First-principles data

Within PET-OMat-S (machine-learned potential), Cu2RuV [P4/mmm, no. 123] is found to have a volume per atom of 13 Å3/atom.
Within PET-MAD-S 1.6 (machine-learned potential), Ni3TiSiGe [P-6m2, no. 187] (pressurized to 2 GPa) is found to have a volume per atom of 12 Å3/atom.
Within PBEsol, Al4AgNiCo2 [Pmm2, no. 25] is found to have a volume per atom of 13 Å3/atom.
tetragonal SrSnO3 [I4/mcm] (-1.5% biaxial strain in the (001) plane) was studied in SevenNet-0 (machine-learned potential), where its volume per atom equals 13 Å3/atom. Measurements on unstrained SrSnO3 (Pnma) find a volume of 13.07 Å³/atom (diffraction).
Within PET-OMAD-S (machine-learned potential), Al5PdY [P4/mmm, no. 123] (under uniaxial strain of -1% in the [100] direction) is found to have a volume per atom of 18 Å3/atom.
ordered Mg0.5Cd0.5S0.5Se0.5 [R3m, no. 160] (under uniaxial strain of +1.5% in the [0001] direction) was studied in PBEsol, where its volume per atom equals 25 Å3/atom.
Ti2Si2O7 [C2/m, no. 12] (under uniaxial strain of +1.5% in the [010] direction) was studied in r2SCAN (remark: doubtful: it relaxed to a cell whose proportions differ from the given one's by over 8%), where its volume per atom equals 11 Å3/atom.
Within PBEsol, TaMg2N3 [C2/c, no. 15] (under uniaxial strain of +1.5% in the [010] direction) is found to have a volume per atom of 12 Å3/atom.